Computed values

CoZr6Br15 in Im-3m | HSE | calculated Eg: 1.69 eV
NaCr3V2Se8 in C2/m | HSE | calculated Eg: 0.50 eV
hexagonal lithium iodate | HSE | calculated Eg: 5.25 eV; vs lab value: band gap = 4.43 eV (experimental indirect gap at room temperature)
YIrCu in Imma | r²SCAN | calculated Eg: 0.00 eV
TlPb2MnCl8 in P2/m | HSE | calculated Eg: 0.58 eV
In3Zr3TiS8 in R-3m | HSE | calculated Eg: 0.00 eV
TlAg2AuBr8 in P-1 | r2SCAN+rVV10 | calculated Eg: 0.89 eV
Sc2NiPdBi2 in Pm | r²SCAN | calculated Eg: 0.10 eV
ErOF in R-3m | r²SCAN (remark: 4f levels left out) | calculated Eg: 5.73 eV
AcIrH4 in C2/c | HSE | calculated Eg: 2.24 eV
Cu2ZrSeS2 in C2/m | HSE | calculated Eg: 1.25 eV
SrAu10Bi in Pmmm | r²SCAN | calculated Eg: 0.00 eV
BaWO3(SeO3) in P21/c | HSE | calculated Eg: 5.01 eV
PbB5O7F3 in Cmc21 | HSE | calculated Eg: 7.18 eV
HfZrBiP in P-6m2 | r²SCAN | calculated Eg: 0.00 eV
In2Ru2O7 in Fd-3m | HSE | calculated Eg: 1.59 eV
Fe3PdPt2 in Imma | HSE | calculated Eg: 0.00 eV
K2Cu2(SO4)3 in P212121 | r2SCAN+U | calculated Eg: 1.95 eV
K2SeO4 (dipotassium selenate) in Fddd | HSE | calculated Eg: 5.85 eV
Ba4As2O in Cmce | r2SCAN+rVV10 | calculated Eg: 1.06 eV
KCu4(PO4)3 in P-1 | HSE | calculated Eg: 3.75 eV
CsCrVI6 in P312 | HSE | calculated Eg: 1.64 eV
TlBa2InI6 in R3 | r2SCAN+rVV10 | calculated Eg: 3.25 eV
NiTiO3 in P1 | HSE | calculated Eg: 2.96 eV
Ti2Ta2C3 in C2/m | r²SCAN | calculated Eg: 0.00 eV
Tl2B4O7 in P-1 | HSE | calculated Eg: 4.20 eV
Al2CrCl8 in Pca21 | HSE | calculated Eg: 3.49 eV
InGaSnO5 in P2/m | HSE | calculated Eg: 3.26 eV
K2Cd(TeO3)2 in R-3m | HSE | calculated Eg: 4.82 eV
RbAmTe2 in R-3m | r2SCAN+rVV10 | calculated Eg: 0.00 eV
In3WO7 in P1 | HSE | calculated Eg: 1.07 eV
C22H36CoN6O12 in P-1 | HSE | calculated Eg: 3.95 eV